Simulation summary

Q: What does DFT-PBE give for ordered ZrGe0.5Si1.5 (C2/m)?
A: The mean atomic volume is 17.2 Å³/atom.

Q: What does DFT-PBEsol give for Sn2GeSi3N8 (Pm)?
A: The mean atomic volume is 12.6 Å³/atom.

Q: What does PET-MAD-S 1.6 (machine-learned potential) give for ScInAlN3 (I4mm)?
A: The mean atomic volume is 10.9 Å³/atom.

Q: What does PET-OMAD-S (machine-learned potential) give for AgLiS (F-43m)?
A: The mean atomic volume is 17.0 Å³/atom.

Q: What does PET-OMat-S (machine-learned potential) give for Mn (Fm-3m)?
A: The mean atomic volume is 11.2 Å³/atom.
As measured, Mn (I-43m) has a volume of 12.21 Å³/atom (298 K, diffraction).

Q: What does PBE+D3 give for ilmenite-type zinc metastannate?
A: The mean atomic volume is 11.9 Å³/atom.

Task: estimate the DFT-PBEsol result for B4SbP3 (P-43m).
Answer: mean atomic volume 13.0 Å³/atom

Task: estimate the DFT-PBEsol result for Cu2AgSn (Fm-3m).
Answer: mean atomic volume 15.3 Å³/atom